Computed values

formula, space group, method, theoretical band gap with SOC [eV], experiment
Sn3As2Te6, No. 147, r²SCAN+rVV10, 0.00, -
Na3LiAg4F8, C2/m, HSE06, 3.16, -
Ba4CeZr3O12, Im-3m, HSE06, 4.30, -
SnTaS2, P63/mmc, HSE06, 0.00, "band gap 0 eV (a metal, no gap)"
Pt4AgB, No. 15, r2SCAN, 0.00, -
Zr3PdPt2In2Ga, Amm2, r2SCAN, 0.00, -
NiVTe2, No. 53, r²SCAN+rVV10, 0.00, -
BaCaPtSi3, No. 69, r2SCAN, 0.00, -
Pd2RhTe2, Ibam, r2SCAN, 0.00, -
Sr4N2I, No. 166, r²SCAN+rVV10, 0.00, -
ordered Sr2CuW0.4Mo0.6O6, No. 2, HSE06, 3.29, -
La4BiSb2N2, No. 12, r²SCAN+rVV10, 0.00, -
BaIr2In2, No. 139, r2SCAN, 0.00, -
ordered HgTe0.75S0.25, No. 115, HSE06, 0.00, -
Ti2AuAl2, No. 127, r2SCAN, 0.00, -
Co2GeTa4Se12, No. 12, r²SCAN+rVV10, 0.00, -